Ge1 In1 S3 (C2/m) by HSE06+D3(BJ) -> computed Eg^dir 1.775 eV
ZrSe3 (P21/m), +1.5% shear strain between [010] and [100] by LDA -> computed Eg^dir 0.525 eV
Cl1 N3 (Cmc2₁), pressurized to 1 GPa by TASK -> computed Eg^dir 3.002 eV
rutile SnO2 (P42/mnm) by HSE06 -> computed Eg^dir 2.927 eV, mh* (harmonic average over directions) 1.333 m0; vs experimental value: band gap = 3.7 eV (rutile, 0 K)
Si4H11NO2Te (Pmn21) by PBE0-1/3+SOC -> computed Eg^dir 5.505 eV
K2 Pt4 S5 Se1 (Cm) by PBEsol -> computed Eg^dir 1.108 eV
C₂H₈N₂ (P2₁/c), pressurized to 2 GPa by TASK -> computed Eg^dir 6.509 eV
ZnN3 (P21/c) by revM06 -> computed Eg^dir 3.941 eV
InAl7As7P (Cm) by r2SCANh -> computed Eg^dir 2.261 eV
Br (Cmce) by HSE06+D3 -> computed Eg^dir 2.946 eV
AgAuS (Ima2) by HSE06+D3(BJ) -> computed Eg^dir 1.717 eV, optical transition energy (median) 4.766 eV
Nb4Fe4Ru4Al3Ga (P-43m) by HSE06 -> computed Eg^dir 0.824 eV
C₁₉H₁₄F₆N₂ (P1̄), pressurized to 1 GPa by DD-RSH-CAM -> computed Eg^dir 4.428 eV
Rb1 Se2 Yb1 (R3̄m) by HSE06 (remark: 4f levels left out) -> computed Eg^dir 3.715 eV
Hf1 O8 Ti1 Zr2 (C222), (010) biaxial strain, ε = -1.5% by evGW@r2SCAN -> computed Eg^dir 6.139 eV
Mg1 O3 Zn2 (P3m1), uniaxial strain ∥ [112̄0]: +1.2% by optB88-vdW -> computed Eg^dir 1.222 eV; vs experimental value: Mg1 O3 Zn2 (alloy, P63mc): band gap = 3.99 eV (film, optical transmission)